A15 V₃Co, -2% biaxial strain in the (110) plane by r²SCAN+rVV10 → electronic density of states near the Fermi level (within about 0.2 eV) 0.644 states/eV per atom, strain energy per atom 13.43 meV atom⁻¹, direction-averaged in-plane stress σip (positive for tension) -9.077 GPa
Mo₈Cr (I4/mmm), +1% biaxial strain in the (001) plane by r²SCAN+rVV10 → electronic density of states near the Fermi level (within about 0.2 eV) 0.577 states/eV per atom, strain energy per atom 5.390 meV atom⁻¹, direction-averaged in-plane stress σip (positive for tension) 5.510 GPa
In₂Cu₂BiSb (P4̄m2), at 4 GPa by MS-B86bl (remark: doubtful: the k-mesh, or the interpolation on it, may be too coarse) → electronic density of states near the Fermi level (within about 0.2 eV) 0.481 states/eV per atom
PbHg4S3Se2 (C2/m) by N12 → electronic density of states near the Fermi level (within about 0.2 eV) 0.135 states/eV per atom
Hf4TaC5 (I4/m) by LDA (VWN) → electronic density of states near the Fermi level (within about 0.2 eV) 0.191 states/eV per atom
NbWGe₂Si₂ (C2/m) by LDA → electronic density of states near the Fermi level (within about 0.2 eV) 0.264 states/eV per atom
V₃TeSe₅ (Cm), on the lattice of Ta3TeSe5 by rVV10 (remark: doubtful) → electronic density of states near the Fermi level (within about 0.2 eV) 0.595 states/eV per atom
Ba₂IrAl (R3m) by r²SCAN+rVV10 → electronic density of states near the Fermi level (within about 0.2 eV) 0.989 states/eV per atom, avg. Fermi velocity vF 2.453 10⁵ m/s
Co₂FeSi (Fm3̄m), +3% uniaxial strain along [111], other dimensions held by r²SCAN → electronic density of states near the Fermi level (within about 0.2 eV) 0.142 states/eV per atom, spin polarization near the Fermi level 93.70 %, maximum atom-resolved spin moment 3.203 Bohr magnetons [experiment: unstrained Co2FeSi (L2_1 full Heusler, Fm-3m): ordered moment 2.6 μB (for Fe, 300 K, XMCD at L2)]
VMnFeGa (F4̄3m), +3.6% uniaxial strain along [111], other dimensions held by r²SCAN (remark: doubtful) → electronic density of states near the Fermi level (within about 0.2 eV) 0.698 states/eV per atom, avg. Fermi velocity vF 2.420 10⁵ m/s, spin polarization near the Fermi level -24.62 %, maximum atom-resolved spin moment 3.604 Bohr magnetons, mL (most magnetic element) 0.013 Bohr magnetons, strain energy per atom 12.33 meV atom⁻¹
SrMnP (P4/nmm), at 4.5 GPa by LDA → electronic density of states near the Fermi level (within about 0.2 eV) 0.700 states/eV per atom, spin polarization near the Fermi level -34.65 %, maximum atom-resolved spin moment 1.398 Bohr magnetons
Zn₂Al₃ (P3̄m1) by rMS-RPBEl → electronic density of states near the Fermi level (within about 0.2 eV) 0.396 states/eV per atom
SrZnO₂ (P4/mmm) by optB88-vdW → electronic density of states near the Fermi level (within about 0.2 eV) 0.074 states/eV per atom, isotropic shear modulus μ (Hill approximation) 57.81 GPa, VRH Young's modulus 146.2 GPa, C11 210.0 GPa, C12 139.5 GPa, C13 28.34 GPa
SrMg₂Ag₄ (I4/mmm), +2% uniaxial strain along [110] by r²SCAN (remark: doubtful) → electronic density of states near the Fermi level (within about 0.2 eV) 0.329 states/eV per atom
GePbC (Ima2), at 9 GPa by r²SCAN+rVV10 → electronic density of states near the Fermi level (within about 0.2 eV) 0.337 states/eV per atom
WC-type MoC, +2% uniaxial strain along [1-100], other dimensions held by SCAN → electronic density of states near the Fermi level (within about 0.2 eV) 0.202 states/eV per atom, avg. Fermi velocity vF 5.706 10⁵ m/s, strain energy per atom 8.879 meV atom⁻¹, uniaxial tensile stress (negative in compression) 12.36 GPa